Simulation summary

Within HSE06, chalcopyrite BeGeN$_{2}$ is found to have a calculated energy gap of 4.46 eV. Experiment gives BeGeN2 (Pmc21) a band gap of 4.9 eV (powder, diffuse reflectance). Within r2SCAN, orthorhombic KCuHfS$_{3}$ (Cmcm, #63) is found to have a calculated energy gap of 0.98 eV. Experimentally, KCuHfS3 (Cmcm) has an optical gap of 1.7 eV (roughly, at an unstated temperature, by diffuse reflectance, on a powder). Within HSE06, cubic Cd$_{3}$BeTe$_{4}$ (P$\bar{4}$3m, #215) is found to have a calculated energy gap of 2.03 eV. Within HSE06, orthorhombic Cr$_{2}$Se$_{2}$BrCl (Pmm2, #25) is found to have a calculated energy gap of 1.07 eV.